Calculated properties

Experimentally, unstrained La2Zr2O7 (Fd-3m) has a volume of 14.26 Å³/atom (diffraction). Calculations on monoclinic lanthanum zirconium oxide (La2Zr2O7) (C2/m) (biaxially strained by -3% in the (001) plane) with DFT (r2SCAN) yield a mean atomic volume of 17.8 A^3/atom.

With DFT (r2SCAN), we obtain for tetragonal Cu2HgSnS4 (I-42m) a mean atomic volume of 21.3 A^3/atom.

Calculations on hexagonal ScPdGa (P-62m) with PET-OMat-S (machine-learned potential) yield a mean atomic volume of 17.6 A^3/atom.

Calculations on tetragonal Ti3MoAl2 (P4/mmm) (pressurized to 8 GPa) with DFT (PBEsol) yield a mean atomic volume of 14.9 A^3/atom.

With DFT (PBEsol), we obtain for Ca2NiCu3Ga4 (P-4m2) a mean atomic volume of 16.8 A^3/atom.

Calculations on TiCu3Al8 (C222) (at 3 GPa) with DFT (r2SCAN) yield a mean atomic volume of 15.0 A^3/atom.

Calculations on SrMg2Sb2O8 (R-3) with DFT (r2SCAN) yield a mean atomic volume of 13.3 A^3/atom.

With DFT (PBEsol), we obtain for orthorhombic V6MnCo (Cmmm) (pressurized to 2.5 GPa) a mean atomic volume of 11.9 A^3/atom.

Measurements on C5H5NO3S (P21/c) find a volume of 10.26 Å³/atom (298 K, diffraction). With r2SCAN+rVV10, we obtain for monoclinic C5H5NO3S (P2_1/c) a mean atomic volume of 9.4 A^3/atom.

Calculations on orthorhombic Au2Ag6Bi (Immm) (pressurized to 6 GPa) with MACE-MPA-0 (machine-learned potential) yield a mean atomic volume of 18.3 A^3/atom.

As measured, unstrained RbUO3Cl (P21/m) has a volume of 20.88 Å³/atom (296 K, diffraction). Calculations on monoclinic RbUO3Cl (P2_1/m) (uniaxial strain ∥ [100]: +3%) with DFT (PBEsol) yield a mean atomic volume of 21.1 A^3/atom.

Calculations on orthorhombic Cu3Co4Ni5 (Pmm2) (pressurized to 20 GPa) with SevenNet-0 (machine-learned potential) yield a mean atomic volume of 10.1 A^3/atom.

With DFT (r2SCAN), we obtain for orthorhombic ZrNb2Pt (Ama2) (pressurized to 3 GPa) a mean atomic volume of 17.9 A^3/atom.

With SevenNet-0 (machine-learned potential), we obtain for LiLa2FeO6 (R-3) (+1.5% uniaxial strain along [0001]) (remark: not the ground state) a mean atomic volume of 11.7 A^3/atom.

With EAM (force field), we obtain for rhombohedral WAl5 (R32) (remark: doubtful: it relaxed to a cell whose proportions differ from the given one's by over 8%) a mean atomic volume of 17.0 A^3/atom.

With r2SCAN+SOC, we obtain for monoclinic MgHfNbC (P2/m) a mean atomic volume of 16.9 A^3/atom.